Computed values

HSE06 predicts that gamma′-Fe4N [Pm-3m, #221] has a cell volume per atom of 11.3 Å³/atom. In the lab, Fe4N (P-43m) shows a volume of 10.89 Å³/atom (diffraction).

HSEsol gives orthorhombic BeSiN2 [Pna21, #33] a cell volume per atom of 8.2 Å³/atom. As measured, BeSiN2 (Pna21) has a volume of 8.36 Å³/atom (diffraction).

PBE+D3 predicts that B2 IrSc [Pm-3m, #221] has a magnetic moment of 0.00 Bohr magnetons per atom.

HSE06 predicts that orthorhombic ordered GaSn0.5Ge0.5S3 [Fdd2, #43] has a cell volume per atom of 24.8 Å³/atom. Measurements on it find a volume of 23.79 Å³/atom (298 K, diffraction).

r2SCAN0 predicts that CaBi2 [Cmcm] has an E_form of -0.63 eV atom⁻¹.

HSE06+D3 gives zinc-blende AlSb a top Γ-point phonon frequency ν_max with the long-range dipole-dipole (LO-TO) correction of 353 cm-1 and a longitudinal-optical (LO) phonon frequency at the Brillouin zone center of 353 cm-1. When it is measured, the zone-centre LO phonon is 42 meV, or 339 cm⁻¹ (infrared reflectivity).

PBE0 predicts that orthorhombic Mg2GeSe4 [Pnma, #62] has an E_form of -0.97 eV atom⁻¹.

vdW-DF2 gives hexagonal NbB2 a cell volume per atom of 9.7 Å³/atom.

r2SCAN with independent particles and HSE06's gap, at 589 nm gives ceria (CeO2) [Fm-3m, #225] (on the r2SCAN structure) an index of refraction (n) of 2.53 and a birefringence δ of 0.000. Experiment gives it a refractive index of 2.2 (fluorite, infrared).

r2SCANh predicts that Pb5S2I6 [C2/m] has a calculated minimum direct band gap of 2.65 eV. Measurements on it find an optical gap of 2.0 eV (approximate value, reflection spectra).

PBE+D3 predicts that hexagonal Laves phase Os2Y has an E_form of -0.29 eV atom⁻¹. When Os2Y (P63/mmc) is measured, the formation enthalpy is -74.4 kJ/mol (powder, direct synthesis calorimetry at 1473 K).

HSE06 gives KSb5S8 [Pc] (on the r2SCAN+rVV10 structure) a calculated band-gap energy of 2.20 eV. Measurements on KSb5S8 (Pc) find an optical gap of 1.82 eV (crystalline).